Calculated properties

Formula	Symmetry	Case	Method	Remark	Result	experimental value
MoRuNi2	I4/mmm	-	DFT-PBEsol	-	(ρλ)_avg over directions 5.778 10⁻¹⁶ Ω m²; bulk resistivity × MFP, basal plane 5.675 10⁻¹⁶ Ω m²; ρλ figure of merit for c-axis transport 5.995 10⁻¹⁶ Ω m²; Poisson's ratio (Voigt–Reuss–Hill average) 0.312; longitudinal wave velocity of the polycrystalline aggregate 6.407 km s⁻¹; vt (polycrystal) 3.350 km s⁻¹	-
tetragonal NbTaW₂Mo₄	P4/mmm, #123	-	PET-MAD-S 1.6 (machine-learned potential)	-	bulk modulus B 188 GPa	-
trigonal ZrSn₂S₂Se₄	P-3m1, #164	-	rVV10	-	softest optical mode frequency at q = 0 (negative if unstable) 22.00 1/cm	-
orthorhombic Ba₂Zn₂Al	Immm, #71	cell parameters taken from Sr₂Zn₂Al	DFT-r2SCAN	without LO-TO splitting	highest phonon wavenumber at q = 0 (without LO–TO splitting) 283 1/cm	-
orthorhombic Ga₅PAsSb₃	Imm2, #44	at 1 GPa	HISS+SOC	-	cell volume per atom 24.9 Å3/atom	-
tetragonal CdZn₃Te₄	P-4m2, #115	-0.8% biaxial strain parallel to (001)	DFT-r2SCAN	-	strain along the (001) plane normal 0.906 %	-
monoclinic BaHBrCl	Pm, #6	-0.5% biaxial strain parallel to (001)	r2SCAN+D4	without LO-TO splitting	highest phonon wavenumber at q = 0 (without LO–TO splitting) 4342 1/cm	-
cubic BAs	Fm-3m, #225	-	RPA@r2SCAN	-	formation enthalpy 0.86 eV atom⁻¹	-
WCu4Al	Cmmm	-	DFT-PBEsol	-	longitudinal wave velocity of the polycrystalline aggregate 4.957 km s⁻¹; vt (polycrystal) 2.280 km s⁻¹; Debye temperature (elastic) 328.9 K	-
orthorhombic TaNiAl	Imma, #74	cell parameters taken from TaAgAl	DFT-r2SCAN	-	mean density of states in a window of roughly ±0.2 eV centred on EF 1.039 states/eV per atom	-
orthorhombic SrCdCu₄O₆	Pmm2, #25	(001) in-plane biaxial strain of +3.6%, no out-of-plane cell relaxation	DFT-r2SCAN	-	average nearest-neighbor distance ⟨dNN⟩ 1.997 Å; shortest Cd–neighbor distance in the first coordination shell 2.270 Å; first-shell Cd bond distance (max.) 2.567 Å	-
monoclinic VMoSb₄	Cm, #8	-	DFT-HSE06	-	formation enthalpy -0.10 eV atom⁻¹	-
KTaO3	Pm-3m	+1.5% biaxial strain in the (110) plane	LAK	-	calculated minimum direct band gap 3.348 eV	unstrained KTaO3 (Pm-3m): smallest direct gap 4.35 eV (single crystal, spectroscopic ellipsometry)
rhombohedral TiSn₃C₄	R3m, #160	-	DFT-PBEsol	without LO-TO splitting	highest phonon wavenumber at q = 0 (without LO–TO splitting) 713 1/cm	-
trigonal Zr₃S₄Te₂	P-3m1, #164	at 3 GPa	r2SCAN+rVV10	-	softest optical mode frequency at q = 0 (negative if unstable) 28.04 1/cm	-
PtS	P42/mmc	-	GFN1-xTB (tight binding)	doubtful: it relaxed to a cell whose proportions differ from the given one's by over 8%	softest optical mode frequency at q = 0 (negative if unstable) 75.98 1/cm	-
trigonal Mg₄CdZnO₆	P-3m1, #164	-	DFT (LDA)	-	calculated minimum direct band gap 2.232 eV	-
cubic ScAlIn	F-43m, #216	-	MS-PBEl	-	mean density of states in a window of roughly ±0.2 eV centred on EF 0.656 states/eV per atom; average band velocity magnitude at EF 4.450 10⁵ m/s	-
orthorhombic La₂PdCu	Amm2, #38	-	DFT-HSE06	-	formation enthalpy -0.56 eV atom⁻¹	-
2H-CrS2	P63/mmc	+3.6% shear strain between [11-20] and [0001]	r2SCAN+D3(BJ)	without LO-TO splitting	highest phonon wavenumber at q = 0 (without LO–TO splitting) 523 1/cm	-
monoclinic Mg₂Cd₂STe₃	Cm, #8	at 1 GPa	DFT-r2SCAN	-	softest optical mode frequency at q = 0 (negative if unstable) 32.42 1/cm; direction-averaged optical dielectric constant 5.771; direction-averaged n(0) 2.402	-
YCuSnS3	Ama2	-	optB88-vdW	doubtful: it includes the strain energy of another functional's geometry	formation enthalpy -1.24 eV atom⁻¹	-
trigonal ZnS	P3m1, #156	-1.5% biaxial strain parallel to (10-10)	DD-r2SCANH	-	calculated minimum direct band gap 3.954 eV	unstrained ZnS (zinc-blende, F-43m): band gap 3.67 eV (298 K, direct, optical absorption)
rhombohedral Sc₂In₂GaN₅	R-3m, #166	-	DFT-PBEsol	-	G_VRH 100.1 GPa; Young's modulus (Voigt–Reuss–Hill average) 257.5 GPa; C11 373.2 GPa; C12 134.9 GPa; C13 102.0 GPa	-